Computed values

neodymium ditelluride (P4/nmm) / B3LYP (remark: 4f levels left out) / calculated VBM–CBM gap 0.00 eV; vs measured: band gap 0.48 eV
ferroelectric lithium niobate / vdW-DF-cx / unit-cell parameter a 5.147 Å / length of lattice vector c 13.856 Å; vs measured: a = 5.148, c = 13.863 Å (hexagonal axes)
face-centered cubic aluminum / HSE06+D3 / mean atomic volume 15.4 Å³/atom; vs measured: volume 16.41 Å³/atom (diffraction)
Pb7Bi4Se13 (C2/m) / r2SCAN0 / calculated VBM–CBM gap 1.83 eV; vs measured: band gap 0.29 eV (monoclinic)